First-principles data

When Mg4YSc3Ir2 (space group Amm2) (-0.75% biaxial strain in the (010) plane) is calculated with DFT (PBEsol), the cell volume per atom is 20.9 Å³ per atom.
Experiment gives ZrPtGe (Pnma) a volume of 16.91 Å³/atom (295 K, diffraction). We ran r2SCAN meta-GGA on ZrPtGe (space group P-6m2) and found that its cell volume per atom is 17.3 Å³ per atom.
We ran PET-MAD-S 1.6 (machine-learned potential) on Rb2PdS2 (space group Immm, No. 71) (under uniaxial strain of +0.5% in the [100] direction) and found that its cell volume per atom is 26.4 Å³ per atom.
We ran DFT (PBEsol) on HfZrTa2Ge2 (space group I4mm, No. 107) (under uniaxial strain of +0.5% in the [110] direction) and found that its cell volume per atom is 18.1 Å³ per atom.
We ran DFT (PBEsol) on MgHf3N4 (space group Pm-3m) and found that its cell volume per atom is 11.1 Å³ per atom.
We ran GAM on MgCu2Se2 (space group P-3m1, No. 164) and found that its cell volume per atom is 19.4 Å³ per atom.
Experiment gives unstrained ScSe (Fm-3m) a volume of 20.09 Å³/atom (diffraction). When rock-salt ScSe (-0.75% equibiaxial strain in (110)) is calculated with r2SCAN meta-GGA, the cell volume per atom is 20.2 Å³ per atom.
We ran DFT (PBEsol) on ScGe2 (space group Cmcm) (+1.2% uniaxial strain along [001]) and found that its cell volume per atom is 17.9 Å³ per atom.
When GaAl2N2P (space group P3m1, No. 156) (under uniaxial strain of -2.25% in the [11-20] direction) is calculated with r2SCAN meta-GGA, the cell volume per atom is 13.5 Å³ per atom.
When Ta3GaB3 (space group Imm2, No. 44) is calculated with PET-OMAD-S (machine-learned potential) (remark: doubtful: it relaxed to a cell whose proportions differ from the given one's by over 8%), the cell volume per atom is 11.9 Å³ per atom.
In the lab, GeBr2 (P21/c) shows a volume of 30.49 Å³/atom (diffraction). We ran r2SCAN+rVV10 on GeBr2 (space group P-3m1) and found that its cell volume per atom is 29.1 Å³ per atom.
When Y4Co4InGa (space group C2/m) is calculated with MACE-MPA-0 (machine-learned potential), the cell volume per atom is 19.2 Å³ per atom.